Calculated properties

ZnAu in P63/mmc, hexagonal by GGA-PBE -> formation energy -0.16 eV/atom [measured: ZnAu (Pm-3m): formation enthalpy -46.1 kJ/mol (298 K)]
ZrTa2N3 in P-62m, hexagonal by r²SCAN -> formation energy -1.43 eV/atom
BiSbTe3, neutral Bi vacancy in a sheet, 20-atom cell by PW91 (remark: doubtful: the moment doesn't fit the electron count, so bands are partly filled on this k-mesh) -> net spin moment of the cell 0.746 μB, largest spin moment on one atom 0.055 μB
HfZrTa2O8 in I-4 by MACE-MPA-0 (machine-learned potential) -> highest zone-centre vibration of the computed cell 644.1 cm⁻¹
GeSc2Te4 in I-4m2, tetragonal by HSE03 -> computed band gap 0.69 eV
antiperovskite Na3OCl, substitutional Te on the Cl site, sublattice concentration 1/8 by DFT-LDA -> net spin moment of the cell 1 μB, largest spin moment on one atom 0.231 μB
B1 germanium carbide by LAK -> density of states within about 0.4 eV of the Fermi level 0.314 states/eV per atom
ordered Sc0.5In0.5N in C2/m, monoclinic by PET-OMat-S (machine-learned potential) -> formation energy -0.82 eV/atom
GaBPAs in R3m, rhombohedral, neutral B-on-P antisite defect, 28-atom cell, chemical potentials of the pure elements by PET-OMat-S (machine-learned potential) -> formation energy 1.90 eV
ordered LiBr0.5Cl0.5 in P4/mmm, tetragonal by GGA-PBE -> mean electronic relative permittivity 3.173, long-wavelength refractive index (mean over directions) 1.781, birefringence (extraordinary less ordinary index) -0.008
platinum(IV) selenide, nanosheet by GGA-PBEsol -> ionization potential 5.73 eV
VMoSSe3 in P3m1, trigonal, substitutional P on the Se site (site 1 of 3), doped with 16.7% phosphorus and biaxially strained by -1% in the (0001) plane by r²SCAN -> density of states within about 0.4 eV of the Fermi level 0.183 states/eV per atom, spin polarisation near the Fermi level -28.12 %, net spin moment of the cell 0.845 μB, largest spin moment on one atom 0.894 μB
Sc2InAl2N5 in Cm, neutral In-on-Al antisite (6-fold site), 30-atom cell by r²SCAN -> computed widest gap near the Fermi level 2.247 eV, computed gap between filled and empty levels 2.247 eV
Pt3Ti2Se10 in P-3m1, trigonal by rev-vdW-DF2 -> density of states within about 0.4 eV of the Fermi level 0.294 states/eV per atom
germanium in C2/m, monoclinic by r²SCAN -> volume 23.8 Å³/atom [measured: Ge (Fd-3m): volume 22.63 Å³/atom (diffraction)]
SiGe5 in I-4m2, neutral Ge-on-Si antisite, 30-atom cell, Ge-rich by TPSS (remark: doubtful: it includes the strain energy of another functional's geometry) -> formation energy 0.07 eV
WMo3Se4Te4 in Imm2, neutral Se vacancy (next to 1 Mo and 2 W), 24-atom cell, from the pure elements by rVV10 -> formation energy 2.95 eV
Hg2K in Imma, orthorhombic, neutral vacant K site, K-rich environment, 24 atoms per supercell by PET-OMat-S (machine-learned potential) -> formation energy 1.00 eV
cesium strontium chloride in Cmcm, orthorhombic by PBE+D3(BJ) -> formation energy -2.44 eV/atom
Ga2InSb3 in P3m1, trigonal by GGA-PBEsol -> bulk modulus 48 GPa
Bi3La, (111) surface slab, ~9 Å thick by GGA-PBE -> work function 3.81 eV
RuCuAl2 in Amm2, neutral Ru vacancy (next to 8 Al, 1 Cu and 5 Ru), 24-atom cell, from the pure elements by GGA-PBEsol -> formation energy 1.81 eV
ordered Ga0.5Al1.5O3 in Cm, monoclinic, neutral vacant O site (site 2 of 6), 30-site supercell by GGA-PBE -> mean outward shift of the defect site's first shell of neighbours -0.026 Å, largest shift of a host atom 0.184 Å
β-thorium(IV) chloride(110) slab, slab thickness = 9.0 Å by r2SCAN+rVV10 (remark: doubtful: it includes the strain energy of another functional's geometry) -> surface energy 0.42 J/m2